- HgS4Sn2Zn in P4/nmm, tetragonal: rVV10 (remark: doubtful) DOS near EF (about ±0.4 eV) 0.241 states/eV per atom
- Al3AsP2 in Imm2, orthorhombic, +0.8% (001) biaxial strain: LDA (remark: without LO-TO splitting) highest optical phonon frequency at Γ 433 1/cm
- Ga3Li in Pm-3m, cubic: PBEsol+D3(BJ) frequency of the lowest Γ-point optical mode (negative values denote imaginary frequencies) 105.8 1/cm
- Hg3MgSe8Ti2 in C2, monoclinic: PET-OMAD-S+D3(BJ) (machine-learned potential) frequency of the lowest Γ-point optical mode (negative values denote imaginary frequencies) 17.03 1/cm
- Li3PS4 (lithium tetrathiophosphate) in I-42m, tetragonal, +0.75% (110) biaxial strain: GLLB-SC (remark: doubtful) harmonic mean of the directional hole effective masses 1.668 m_e
- ordered GeS0.25Se0.75 in P4/mmm, tetragonal: PBEsol elastic constant C44 32.65 GPa, Voigt-Reuss-Hill Poisson ratio ν_VRH 0.202, longitudinal sound speed in the polycrystalline material 4.937 km s⁻¹, speed of sound (shear waves, polycrystal) 3.015 km s⁻¹, elastic Debye temperature θD 359.8 K
- IrCuAl2 in P63mc, -2.4% uniaxial strain along [1-100]: SevenNet-0 (machine-learned potential) energy relative to the unstrained structure 2.613 meV atom⁻¹, uniaxial stress (+ tensile, − compressive) -2.457 GPa
- Zn2NCl in P-4m2: MACE-MPA-0 (machine-learned potential) (remark: without LO-TO splitting) highest optical phonon frequency at Γ 490 1/cm
- GaIn2Sb3 in Cm, monoclinic: MACE-MPA-0 (machine-learned potential) mean atomic volume 33.8 Å3/atom
- KBe2BO3F2 in R32, at 5 GPa: PBEsol ε(0) 5.0
- 2H beta-gallium monoselenide, +0.8% (0001) biaxial strain: HSEsol theoretical lowest direct bandgap 1.434 eV; vs observed: unstrained GaSe (P63/mmc): smallest direct gap 1.97 eV (powder, diffuse reflectance)
- cubic perovskite SrFeO3 in Pm-3m: PBE+U DOS near EF (about ±0.2 eV) 0.293 states/eV per atom, spin polarisation near the Fermi level 1.32 %, max. atomic spin moment ms 3.862 μ_B; vs observed: ordered moment 2.7 μB (cubic perovskite, for Fe, 77 K, stoichiometric, helical order)
- InAuSb2 in P-4m2, on the lattice of InGaSb2: PBE bulk modulus 45 GPa
- hexagonal cadmium monosulfide, shear strain of +4.5% between the [11-20] and [0001] directions: PBE mean nearest-neighbour distance 2.564 angstrom, min. Cd–1NN distance 2.564 angstrom, longest Cd–neighbour distance in the first coordination sphere 2.575 angstrom
- S3Se4TeW4 in Cm, monoclinic: PET-OMAD-S+D3(BJ) (machine-learned potential) ΔHf -0.66 eV per atom
- Ag2AuCu2In7 in P2, monoclinic, -3% (001) biaxial strain: LDA DOS near EF (about ±0.4 eV) 0.351 states/eV per atom